Computed values

Crystal & Space group & System & Method & Remark & Result & experimental value \\
\hline
tetragonal perovskite SrZrO$_{3}$ & - & - & DFT-PBEsol & - & calculated band gap 3.61 eV & - \\
TaWO4 & Cmmm & - & DFT-PBE & - & ΔH$_{f}$ -2.17 eV/atom & - \\
monoclinic ordered KTa$_{0.5}$Nb$_{0.5}$O$_{3}$ & Pm, #6 & ε$_{biax}$ = -1.5% in the (001) plane & DFT-PBEsol & - & energy difference ΔE with respect to the unstrained lattice 6.488 meV atom⁻¹; average in-plane normal stress (+ tensile, − compressive) -5.202 GPa & - \\
tetragonal PbSnS$_{2}$ & P4/mmm, #123 & using the PbSnSe$_{2}$ cell parameters & DFT-PBE & - & average nearest-neighbor distance ⟨d$_{NN}$⟩ 3.065 Å; average of the 6 shortest interatomic distances from the S site 3.067 Å & - \\
monoclinic ordered Ta$_{0.2}$Nb$_{0.8}$As & C2/m, #12 & - & optB88-vdW & - & ΔH$_{f}$ -0.25 eV/atom & - \\
tetragonal FeZnO$_{2}$ & P4mm, #99 & - & rVV10 & - & ΔH$_{f}$ -1.00 eV/atom & - \\
trigonal Ga$_{2}$AlSbAs$_{2}$ & P3m1, #156 & - & PET-OMAD-S (machine-learned potential) & - & lowest optical phonon frequency at Γ (imaginary shown as negative) 47.65 cm⁻¹ & - \\
rhombohedral In$_{3}$Ga$_{3}$WO$_{12}$ & R3, #146 & ε$_{biax}$ = +2% in the (0001) plane & DFT-PBE & - & volume per atom 12.1 Å3/atom & - \\
orthorhombic ordered Hf$_{0.25}$Zr$_{0.5}$Ti$_{0.25}$O$_{2}$ & C222, #21 & +3% shear deformation between [010] and [100] & DFT-PBEsol & - & lowest optical phonon frequency at Γ (imaginary shown as negative) 88.93 cm⁻¹; mean electronic dielectric constant ε$_{∞}$ 4.875; mean long-wavelength refractive index 2.208 & - \\
monoclinic ordered YTa$_{0.5}$Nb$_{0.5}$O$_{4}$ & C2, #5 & - & DFT-PBE & - & ΔH$_{f}$ -3.23 eV/atom & - \\
CaSn$_{3}$O$_{4}$ & - & two-dimensional crystal, in-plane ε$_{xx}$ = ε$_{yy}$ = +1% & DFT-PBE & doubtful & E$_{vac}$ − E$_{VBM}$ 5.04 eV & - \\
BiSbSeTe$_{2}$ & - & two-dimensional crystal & vdW-DF & doubtful & E$_{vac}$ − E$_{VBM}$ 5.34 eV & - \\
rock-salt SrS & Fm-3m & at 6 GPa & DFT-PBEsol & - & volume per atom 24.2 Å3/atom & SrS (Fm-3m) at ambient pressure: volume = 27.14 Å³/atom (diffraction) \\
monoclinic GeSi$_{2}$O$_{6}$ & C2, #5 & -1.5% uniaxial deformation along [001] & PET-OMAD-S (machine-learned potential) & - & volume per atom 13.0 Å3/atom & - \\
AsSbSTe$_{2}$ & - & two-dimensional crystal, in-plane ε$_{xx}$ = ε$_{yy}$ = -1.5% & DFT-PBEsol & doubtful & E$_{vac}$ − E$_{VBM}$ 5.66 eV & - \\
Sn2Ge5Si5 & P1 & +0.75% shear strain between [010] and [001] & DFT-r2SCAN & - & energy difference ΔE with respect to the unstrained lattice 0.197 meV atom⁻¹; τ$_{shear}$ 0.318 GPa & - \\
trigonal TiNb$_{2}$MoN$_{4}$ & P3m1, #156 & ε$_{biax}$ = -1% in the (11$\bar{2}$0) plane & PET-MAD-S 1.6 (machine-learned potential) & - & energy difference ΔE with respect to the unstrained lattice 3.590 meV atom⁻¹; average in-plane normal stress (+ tensile, − compressive) -5.639 GPa & - \\
cubic YAuAl & F$\bar{4}$3m, #216 & - & DFT-PBEsol & - & ΔH$_{f}$ -0.63 eV/atom & - \\
Rb2ScAgBr6 & Fm-3m & - & optB88-vdW & - & m$_{h}$* (harmonic average over directions) 0.682 mₑ & - \\
CsPbI3 & P4/mbm & - & DFT-r2SCAN & - & calculated band gap 1.71 eV & - \\
orthorhombic HfZr$_{3}$CN$_{3}$ & Amm2, #38 & - & DFT-PBEsol & - & lattice parameter a 3.227 Å; lattice parameter b 6.473 Å; unit cell dimension c 9.136 Å; density ρ 8.809 g/cm^3; average nearest-neighbor distance ⟨d$_{NN}$⟩ 2.266 Å; minimum distance from N to its nearest neighbors 2.258 Å & - \\
monoclinic ordered Bi$_{2}$Te$_{1.5}$S$_{0.5}$Se & Pm, #6 & -3% uniaxial deformation along [001] & GFN1-xTB (tight binding) & - & volume per atom 27.1 Å3/atom & - \\
tetragonal Rb$_{2}$CaH$_{4}$ & I4/mmm, #139 & ε$_{biax}$ = -2% in the (110) plane & DFT-r2SCAN & - & electron effective mass 0.78 mₑ & - \\
ZrWN2 & P-6 & -2% biaxial strain in the (0001) plane & DFT-PBEsol & - & volume per atom 11.2 Å3/atom & - \\